Calculated properties

Calculations on ordered Ga₀.₆₂₅Sc₀.₃₇₅N (space group P3m1) with GGA-PBE yield a calculated minimum direct band gap of 1.927 eV.

With vdW-DF-cx, we obtain for ordered NaTa₀.₅Nb₀.₅O₃ (space group R3̄) a calculated minimum direct band gap of 2.220 eV.

As measured, Mg (P63/mmc) has a volume of 23.79 Å³/atom (diffraction). Calculations on hcp magnesium (space group P6₃/mmc) with SevenNet-l3i5 (machine-learned potential) yield a cell volume per atom of 22.9 Å³/atom.

Calculations on ScGaO₃ (space group R3c) (-1% uniaxial strain along [0001]) with GW (G0W0@PBE) yield a calculated energy band gap of 5.66 eV.

With SCAN, we obtain for ordered Ga₀.₅Al₀.₅As (space group P3m1) a cell volume per atom of 22.8 Å³/atom.

With GGA-PBE, we obtain for Pt₂PdNiSi₄ (space group Pm) an enthalpy of formation of -0.60 eV atom⁻¹.

With r2SCAN+rVV10, we obtain for TiNbGe₄ (space group F222) (remark: doubtful: it includes the strain energy of another functional's geometry) an enthalpy of formation of -0.40 eV atom⁻¹.

With MS2, we obtain for NaMo6Se8 (space group R-3) a density of states N(E) averaged over approximately EF ± 0.4 eV of 0.531 states/eV per atom.

Calculations on Pt3Pd2Ni3Si4 (space group Pm) (+1.5% uniaxial strain along [001], other dimensions held) with GGA-PBE yield an average nearest-neighbor distance of 2.359 Å, a shortest Si nearest-neighbour distance of 2.226 Å and a longest Si bond length in the first coordination shell of 2.812 Å.

Calculations on Fe₅Ni (space group P6̄m2) with DFT-LDA yield a density of states N(E) averaged over approximately EF ± 0.2 eV of 1.418 states/eV per atom and a largest atomic spin magnetic moment of 0.000 μ_B.

Calculations on PbSiC₂ (space group R3m) with GGA-PBEsol (remark: without LO-TO splitting) yield a highest Γ-point phonon frequency of 807 cm^-1.

Calculations on ordered Sn₀.₂₅Ge₀.₇₅Se (space group Pm) (+2% uniaxial strain along [100], other dimensions held) with DFT-LDA yield a calculated minimum direct band gap of 0.728 eV.

Calculations on Hf2TiCN2 (space group P3m1) (+1% biaxial strain in the (11-20) plane, other dimensions held) with GGA-PBE yield a density of states N(E) averaged over approximately EF ± 0.2 eV of 0.312 states/eV per atom, a strain-induced change in total energy of 3.907 meV per atom and an average of the two in-plane principal stresses (tension taken as positive) of 5.733 GPa.

With PW91, we obtain for ordered Hf₀.₅Ti₀.₅N (space group P3̄m1) a calculated energy band gap of 0.00 eV.

With GGA-PBE, we obtain for RbC8 (space group P6/mmm) (+2% biaxial strain in the (0001) plane) (remark: doubtful) a strain-induced change in total energy of 20.10 meV per atom.

When Mg0.5Zn0.5O (alloy) is measured, the band gap is 4.5 eV (film, metastable solid solution). Calculations on ordered Mg₀.₅Zn₀.₅O (space group P3m1) (+1.2% uniaxial strain along [0001]) with DFT-LDA yield a calculated energy band gap of 1.81 eV.

Calculations on CsCl-type potassium iodide (+2.4% biaxial strain in the (110) plane) with GGA-PBEsol yield a harmonic mean of the directional hole effective masses of 0.794 m_0, a strain-induced change in total energy of 3.027 meV per atom and an average of the two in-plane principal stresses (tension taken as positive) of 0.513 GPa.

With r²SCAN, we obtain for TaZr₂C₃ (space group P6̄m2) a density of states N(E) averaged over approximately EF ± 0.4 eV of 0.235 states/eV per atom.

With r²SCAN, we obtain for Y3NbO7 (space group Cmmm) (at 5 GPa) a harmonic mean of the directional hole effective masses of 1.514 m_0.

With GGA-PBE, we obtain for ordered Mg₀.₂₅Cd₀.₂₅Zn₀.₅S (space group P3m1) (-1.5% uniaxial strain along [11-20]) an average electron effective mass of 0.18 m_0.

With r2SCAN+D3(BJ)-ATM, we obtain for TiSiC₂ (space group R3m) (+1.6% uniaxial strain along [0001], other dimensions held) a lowest optical-branch frequency at the BZ center (negative for an imaginary mode) of 178.5 cm^-1.

With r²SCAN, we obtain for Ti₂CS (space group P6₃/mmc) (remark: doubtful) a density of states N(E) averaged over approximately EF ± 0.2 eV of 0.268 states/eV per atom.

Calculations on SnPbSeTe (space group R3m) (-1.2% uniaxial strain along [0001]) with rev-vdW-DF2 yield an average transverse strain of 0.414 %.

Measurements on BP (cubic zinc-blende, F-43m) find a bulk modulus of 179 GPa (single crystal, 300 K, single-crystal synchrotron XRD in diamond anvil cell). Calculations on wurtzite boron phosphide with DFT-LDA yield a bulk modulus B0 of 172 GPa.